Computed values

GGA-PBEsol predicts that Pt substituting for Ni (next to 8 Ni and 4 Si) in Ni6GaSi (No. 123) (8.33% Pt substitution) has a cell parameter a of 3.534 angstrom, a length of lattice vector c of 7.076 angstrom, an average distance from the impurity site to the 12 nearest atoms of 2.514 angstrom and a ΔV/V (per-atom volumes) of 3.538 %. GGA-PBE gives O substituting for N in Ge2SiN4 (I-42d) (1 in 16) a cell parameter a of 6.871 angstrom, a length of lattice vector c of 6.616 angstrom, an average distance from the impurity site to the 3 nearest atoms of 1.961 angstrom and a ΔV/V (per-atom volumes) of 1.807 %. GGA-PBEsol predicts that Al substituting for Zn (6-fold site) in CaZn5 (No. 191) (10% Al substitution) has a cell parameter a of 5.315 angstrom, a length of lattice vector c of 4.157 angstrom, an average distance from the impurity site to the 6 nearest atoms of 2.600 angstrom and a ΔV/V (per-atom volumes) of 1.103 %. GGA-PBE predicts that Si substituting for Ge in Pd4Al3Ge (No. 146) (sublattice concentration 1/4) has a cell parameter a of 6.978 angstrom, a length of lattice vector c of 8.465 angstrom, an average distance from the impurity site to the 13 nearest atoms of 2.802 angstrom and a ΔV/V (per-atom volumes) of -0.676 %. GGA-PBE predicts that ZnSnCTe (No. 24) (subjected to -1% equibiaxial strain parallel to (001), a {001} plane of the underlying tetragonal lattice) has a cell parameter a of 5.321 angstrom, a b-axis lattice constant of 5.438 angstrom and a length of lattice vector c of 12.19 angstrom. DFT-LDA gives Zr substituting for Hf in Hf2AuAl3 (No. 166) (12.5% Zr substitution) a cell parameter a of 5.243 angstrom, a length of lattice vector c of 12.62 angstrom, an average distance from the impurity site to the 16 nearest atoms of 3.094 angstrom and a ΔV/V (per-atom volumes) of 0.292 %. GGA-PBE predicts that coloradoite (mercury telluride) has a cell parameter a of 6.657 angstrom. When it is measured, a = 6.44 Å (sphalerite). GGA-PBEsol gives HgZn2SeTe2 (P3m1) a cell parameter a of 4.285 angstrom and a length of lattice vector c of 10.61 angstrom. DFT-LDA predicts that M'-yttrium tantalate (No. 13) has a cell parameter a of 5.073 angstrom, a b-axis lattice constant of 5.354 angstrom, a length of lattice vector c of 5.248 angstrom, a density ρ of 7.832 g cm⁻³, an avg. NN distance rNN of 1.969 angstrom and a lattice angle β of the conventional cell of 96.61 degrees. When it is measured, a = 5.295, b = 5.46, c = 5.108 Å (M' monoclinic, 300 K, P2/a setting, powder XRD, on the paper's own axes). When YTaO4 (M' monoclinic, P2/c) is measured, the density is 7.55 g/cm³ (lightly doped phosphor). GGA-PBE gives a sheet of NiPS3 (remark: not the ground state) a cell parameter a of 5.839 angstrom, an avg. NN distance rNN of 2.139 angstrom, a thickness excluding van der Waals radii of 3.054 angstrom and an avg. NN distance (S) of 2.062 angstrom. r²SCAN predicts that As substituting for Sn (next to 1 Si and 3 Sn) in SnSi2 (No. 12) (12.5% As substitution) has a cell parameter a of 17.53 angstrom, a b-axis lattice constant of 4.063 angstrom, a length of lattice vector c of 8.260 angstrom, an average distance from the impurity site to the 4 nearest atoms of 2.612 angstrom and a ΔV/V (per-atom volumes) of -1.288 %. GGA-PBEsol predicts that GeSi2N4 (No. 11) has a cell parameter a of 7.744 angstrom, a b-axis lattice constant of 2.966 angstrom and a length of lattice vector c of 7.775 angstrom. GGA-PBEsol gives As substituting for Se (next to 1 Mg and 3 Zn) in MgZnSe2 (No. 156) (-0.8% biaxial strain in the (0001) plane, 1/18 doping) a cell parameter a of 4.053 angstrom, a length of lattice vector c of 6.783 angstrom, an average distance from the impurity site to the 4 nearest atoms of 2.464 angstrom and a ΔV/V (per-atom volumes) of 0.456 %. GGA-PBE gives cubic gadolinium oxide a cell parameter a of 10.85 angstrom. In the lab, it shows a = 10.813 Å. GGA-PBE predicts that Mn3Ni6InGa2 (No. 164) has a cell parameter a of 4.154 angstrom, a length of lattice vector c of 10.27 angstrom, a density ρ of 8.346 g cm⁻³, an avg. NN distance rNN of 2.485 angstrom and a shortest interatomic distance d_min of 2.446 angstrom. GGA-PBEsol gives MgCd3Se2S2 (No. 6) a cell parameter a of 6.814 angstrom, a b-axis lattice constant of 4.183 angstrom, a length of lattice vector c of 7.228 angstrom, a density ρ of 4.704 g cm⁻³, an avg. NN distance rNN of 2.527 angstrom and a mean nearest-neighbour (NN) distance of sulfur for a coordination number of 4 of 2.516 angstrom. GGA-PBEsol predicts that In substituting for Ge (site 2 of 7) in Ge7Si (No. 156) (sublattice concentration 1/28) has a cell parameter a of 3.998 angstrom, a length of lattice vector c of 13.19 angstrom, an average distance from the impurity site to the 4 nearest atoms of 2.554 angstrom and a ΔV/V (per-atom volumes) of 1.308 %. PBE+D3(BJ) gives F substituting for S (site 1 of 3) in W2S3Se (No. 160) (sublattice concentration 1/12) a cell parameter a of 3.173 angstrom, an average distance from the impurity site to the 3 nearest atoms of 2.324 angstrom and a ΔV/V (per-atom volumes) of -1.222 %. GGA-PBEsol predicts that Cd2MgS3 (P3m1) has a cell parameter a of 4.086 angstrom, a length of lattice vector c of 9.976 angstrom, a density ρ of 3.975 g cm⁻³, an avg. NN distance rNN of 2.485 angstrom and a shortest interatomic distance d_min of 2.444 angstrom. r²SCAN gives Zr2CS MAX phase (P63/mmc) a cell parameter a of 3.427 angstrom and a length of lattice vector c of 12.21 angstrom. Measurements on Zr2CS (P63/mmc) find a = 3.4, c = 12.11 Å (hexagonal). r²SCAN gives W substituting for Zr in D023 zirconium trialuminide (25% W substitution) a cell parameter a of 3.953 angstrom, a length of lattice vector c of 16.94 angstrom, an average distance from the impurity site to the 12 nearest atoms of 2.836 angstrom and a ΔV/V (per-atom volumes) of -4.022 %. GGA-PBEsol predicts that Ta2Si (I4/mcm) has a cell parameter a of 6.141 angstrom, a length of lattice vector c of 5.038 angstrom, a density ρ of 13.63 g cm⁻³, an avg. NN distance rNN of 2.587 angstrom and a shortest interatomic distance d_min of 2.519 angstrom. As measured, it has a = 6.157 Å (tetragonal) and a density of 13.54 g/cm³ (X-ray). GGA-PBEsol gives Rh3Si2 (No. 164) a cell parameter a of 3.967 angstrom, a length of lattice vector c of 5.071 angstrom, a density ρ of 8.768 g cm⁻³, an avg. NN distance rNN of 2.404 angstrom and a shortest interatomic distance d_min of 2.379 angstrom. r²SCAN gives S substituting for Se (6-fold site) in a sheet of Sb4Se3Te3 (sublattice concentration 1/6) a cell parameter a of 4.251 angstrom, a b-axis lattice constant of 7.105 angstrom, a thickness excluding van der Waals radii of 7.698 angstrom, an average distance from the impurity site to the 6 nearest atoms of 3.088 angstrom and a relative variation of the area per atom of 1.283 %.